First-principles data

Crystal & Symmetry & Case & experimental value & Theory & Remark & Result \\
\hline
Mg3Cd3Zn2S8 & #12 & external pressure of 1.5 GPa & - & vdW-DF-cx & - & directionally averaged hole effective mass (harmonic mean) 0.532 m_0 \\
Y2SbVO7 & #74 & - & - & PBE+U & - & enthalpy of formation -3.09 eV atom⁻¹ \\
Ga2SiTe & #156 & - & - & PBE+D4 & - & average volume per atom 25.3 Å^3/atom \\
MnSbO3F & #14 & - & - & PBE+U & - & enthalpy of formation -2.12 eV atom⁻¹ \\
VF2 & P42/mnm & - & - & MACE-MPA-0 (machine-learned potential) & - & frequency of the lowest Γ-point optical mode (negative values denote imaginary frequencies) 67.62 cm^-1 \\
ordered Sn0.75Si0.25O2 & #65 & - & - & RPBE & doubtful: it includes the strain energy of another functional's geometry & enthalpy of formation -1.56 eV atom⁻¹ \\
ordered Hf0.5Ti0.5Si & #11 & ε = +2% along [010], all other strain components zero & - & DFT (LDA) & doubtful & elastic strain energy 4.929 meV/atom \\
BaCaHf2O6 & #123 & - & - & MACE-MPA-0 (machine-learned potential) & - & shear modulus (VRH average) 86.72 GPa; VRH Young's modulus 221.2 GPa; second-order elastic constant C11 319.4 GPa; second-order elastic constant C12 92.04 GPa; second-order elastic constant C13 83.24 GPa; second-order elastic constant C33 320.4 GPa \\
CsBaClI2 & #47 & - & - & DFT-PBEsol & - & average volume per atom 48.8 Å^3/atom \\
Li2ZnVO4 & #187 & - & - & WC & doubtful & average DOS within approximately ±0.2 eV of the Fermi level 0.076 states/eV per atom \\
GaNbC2 & #186 & - & - & PET-OMat-S+D3(BJ) (machine-learned potential) & - & bulk modulus 155 GPa \\
hcp cobalt & #194 & - & volume = 11.08 Å³/atom (diffraction) & DFT-PBE & - & average volume per atom 10.8 Å^3/atom \\
zinc-blende titanium carbide & #216 & - & - & DFT-PBE & - & computed Eg 0.45 eV \\
ordered Ta0.6Nb0.4C & #12 & +1.2% (001) biaxial strain & - & DFT-PBE & - & average volume per atom 11.4 Å^3/atom \\
YAlO3 & I4/mcm & at 16 GPa & - & DFT-PBE & - & computed Eg 3.70 eV \\
Cs4V2S5 & #8 & -0.8% (010) biaxial strain & - & DFT-PBEsol & - & largest V–ligand distance in the first coordination shell 2.176 Å; lattice strain perpendicular to the (010) planes 0.499 % \\
CdZn2Te3 & #156 & - & - & PBE+D3 & - & computed direct gap Eg,dir 0.788 eV \\
ScGa3C & Pm-3m & - & - & SCAN & doubtful & average DOS within approximately ±0.2 eV of the Fermi level 0.561 states/eV per atom \\
Y2ScAlN4 & #99 & - & - & DFT-PBEsol & - & frequency of the lowest Γ-point optical mode (negative values denote imaginary frequencies) -255.4 cm^-1 \\
Pt2Fe3 & I4/mmm & - & - & DFT-PBEsol & doubtful: it includes the strain energy of another functional's geometry & enthalpy of formation -0.06 eV atom⁻¹ \\
ScInGa2O6 & #164 & - & - & DFT-PBEsol & - & average volume per atom 11.3 Å^3/atom \\
TaW2MoN4 & #164 & - & - & MACE-MPA-0 (machine-learned potential) & - & bulk modulus 423 GPa \\
wurtzite gallium arsenide & #186 & -0.75% (0001) biaxial strain & unstrained GaAs (zincblende, F-43m): band gap = 1.42 eV (300 K, spectroscopic ellipsometry) & DFT-HSE06 & - & computed direct gap Eg,dir 1.330 eV \\
Cu2BiBr & #187 & - & - & DFT-PBE & - & density of states at the Fermi energy 0.306 states/eV per atom; Fermi velocity averaged over the Fermi surface 5.667 10⁵ m/s \\
LiAu & Pm-3m & on the lattice of LiHg & - & DFT-PBEsol & doubtful & Fermi velocity averaged over the Fermi surface 10.86 10⁵ m/s \\
iron diantimonide (FeSb2) & #58 & - & volume = 20.94 Å³/atom (diffraction) & DFT-PBEsol & - & average volume per atom 19.3 Å^3/atom \\
cubic perovskite strontium titanate & - & external pressure of 10 GPa & SrTiO3 (cubic perovskite, Pm-3m) at ambient pressure: smallest direct gap = 3.75 eV & DFT-HSE06 & - & computed direct gap Eg,dir 3.829 eV \\
ordered Ga1.5Al0.5O3 & #8 & external pressure of 8 GPa & - & DFT-PBE & - & largest Al–ligand distance in the first coordination shell 1.797 Å; volume strain εV -4.471 % \\
ordered Sn0.125Ge0.875Se & #8 & +2.4% (001) biaxial strain & - & r2SCAN+rVV10 & - & unit-cell parameter a 9.277 Å; b lattice parameter 7.876 Å; unit-cell edge length c 10.98 Å; density 5.213 g/cm³; average nearest-neighbor distance 2.564 Å; smallest first-neighbour distance of selenium 2.538 Å \\
Cs4PbCl6 & #167 & - & optical gap = 4.17 eV (polycrystal, optical absorption) & HSEsol & - & computed direct gap Eg,dir 5.240 eV \\
cadmium chloride (CdCl2) & - & two-dimensional structure, uniaxially strained in-plane by +3%, normal to a shortest lattice vector, remaining dimensions unchanged & - & DFT (LDA) & - & conduction band minimum below the vacuum level 4.39 eV \\
θ-Al2Cu & I4/mcm & - & formation enthalpy = -9.75 kcal/mol (298 K) & optB86b-vdW & - & enthalpy of formation -0.16 eV atom⁻¹ \\